Formula; Space group; System; measured; Functional; Result
GaSe; -; sheet, +1.5% uniaxial strain along a shortest lattice vector, other dimensions held; -; r²SCAN; "mean NN distance 2.453 Å; thickness between the outermost atoms 4.730 Å; shortest bond length from Se to its first coordination sphere 2.466 Å; longest Se bond length in the first coordination shell 2.476 Å"
cubic lead titanate; Pm3̄m; -; PbTiO3 (P4mm): formation enthalpy = -1195 kJ/mol (298 K); SevenNet-0 (machine-learned potential); formation energy from the elements -2.3 eV/atom
Sn4GeSi7; Cm; +2% uniaxial strain along [010]; -; PBEsol; average volume per atom 25 Å3/atom
GaAl₂YN₄; Cmmm; (010) plane strained biaxially by +3%; -; PBE; m_e* 0.19 m_0
AgRh₃B₄; Pmm2; uniaxial strain ∥ [001]: +1%; -; PBE; "unit cell dimension a 3.602 Å; lattice parameter b 3.734 Å; lattice constant c 6.371 Å; calculated density 8.912 g/cm³; mean NN distance 2.066 Å; shortest bond length from Ag to its first coordination sphere 2.370 Å"
Y166 (YMn₆Sn₆); P6/mmm; uniaxial strain ∥ [0001]: -1.2%; -; WC; net spin moment 1.0 Bohr magnetons per atom
4H-copper; P6₃/mmc; uniaxial strain ∥ [112̄0]: +1%; unstrained Cu (Fm-3m): volume = 11.81 Å³/atom (diffraction); GFN1-xTB (tight binding); average volume per atom 14 Å3/atom
ceria (CeO₂); -; (111) plane strained biaxially by -2%; unstrained CeO2 (cubic, Fm-3m): static permittivity = 26; PBEsol; total (electronic + ionic) dielectric constant 26